InGa2Al3N6 in P1 by revPBE → calculated widest gap near the Fermi level 1.852 eV, calculated gap between filled and empty levels 1.852 eV
germanium telluride (GeTe), isolated sheet by HSE06 → calculated widest gap near the Fermi level 1.015 eV, calculated gap between filled and empty levels 1.015 eV
4H-SiC in P63mc, B substituting for Si (site 1 of 2), 1 in 16 by PBE → calculated widest gap near the Fermi level 2.092 eV, calculated gap between filled and empty levels 0.000 eV; vs lab value: undoped SiC (4H, P63mc): band gap 3.26 eV (indirect)
Rb3AuO2 in R-3c, Zn_{Au}, sublattice concentration 1/4 by PBE → calculated widest gap near the Fermi level 1.328 eV, calculated gap between filled and empty levels 0.000 eV
Pb2CdS2Se in P3m1, Bi substituting for Cd, 1 in 4 by rev-vdW-DF2 → calculated widest gap near the Fermi level 0.600 eV, calculated gap between filled and empty levels 0.000 eV
scandium oxide (Sc2O3) in R-3c by RPBE → calculated widest gap near the Fermi level 4.217 eV, calculated gap between filled and empty levels 4.217 eV; vs lab value: Sc2O3 (Ia-3): band gap 6.3 eV
wurtzite AlN in P63mc, under +1% of biaxial strain in the (0001) plane by HSE06+D3(BJ)-ATM → calculated widest gap near the Fermi level 5.372 eV, calculated gap between filled and empty levels 5.372 eV; vs lab value: unstrained AlN (wurtzite, P63mc): band gap 6.02 eV (298 K)
ordered Ge0.9Si0.1 in Cm by r2SCAN → calculated widest gap near the Fermi level 0.525 eV, calculated gap between filled and empty levels 0.525 eV
bismuth selenide (Bi2Se3), Cl_{Se} (6-fold site) in a sheet, +1% in-plane biaxial strain, 16.7% Cl doping by PBEsol → calculated widest gap near the Fermi level 0.525 eV, calculated gap between filled and empty levels 0.000 eV
Sb2Se2Te, isolated sheet, at an in-plane biaxial strain of +1.5% by HSEsol → calculated widest gap near the Fermi level 0.953 eV, calculated gap between filled and empty levels 0.953 eV
HfSSe, neutral Hf vacancy in a sheet, 36-atom cell by HSE06 → calculated widest gap near the Fermi level 1.397 eV, calculated gap between filled and empty levels 0.200 eV
beta-silicon nitride by PBE+D3(BJ) → calculated widest gap near the Fermi level 4.321 eV, calculated gap between filled and empty levels 4.321 eV; vs lab value: Si3N4 (amorphous): band gap 5.0 eV (stoichiometric)